Computed values

BiAlO3 (space group I4/mcm), at 16 GPa / HSE06@PBE / theoretical smallest direct gap: 2.744 eV
Al$_{2}$BaO$_{6}$Sn (space group R32, No. 155) / DFT-LDA / theoretical smallest direct gap: 0.293 eV
O$_{6}$TiWYb (space group P4mm, No. 99) / DFT (PBEsol) (remark: doubtful: the gap is so narrow that the bands may be crossed or inverted; 4f levels left out) / theoretical smallest direct gap: 0.422 eV
InN$_{2}$Sc (space group P-3m1, No. 164) / HSEsol / theoretical smallest direct gap: 2.083 eV
Cs$_{2}$F$_{6}$Ti (space group P-3m1, No. 164) / hybrid DFT (HSE06) / theoretical smallest direct gap: 7.118 eV
BaSr2Ti2SnO9 (space group P3m1), +1% biaxial strain in the (11-20) plane / rSCAN / theoretical smallest direct gap: 2.915 eV
AlS, sheet, on the lattice of GaS / HSE06@PBE / theoretical smallest direct gap: 3.554 eV
Ge$_{3}$N$_{8}$Si$_{3}$ (space group Imm2, No. 44) / HSE06@PBE / theoretical smallest direct gap: 3.419 eV
cinnabar HgTe (space group P3121), at 1 GPa / DFT (PBEsol) / theoretical smallest direct gap: 0.578 eV [measured: HgTe (F-43m) at ambient pressure: band gap = 0.0 eV (300 K)]
H$_{4}$K$_{2}$Pt (space group I4/mmm, No. 139) / hybrid DFT (HSE06) / theoretical smallest direct gap: 3.830 eV
AgCaFO (space group P4/nmm, No. 129) / PBE0@PBE / theoretical smallest direct gap: 2.173 eV
MgO$_{2}$Zn (space group Cm, No. 8) / DFT (PBEsol) / theoretical smallest direct gap: 1.878 eV [measured: MgO2Zn (alloy, P63mc): band gap = 4.5 eV (film)]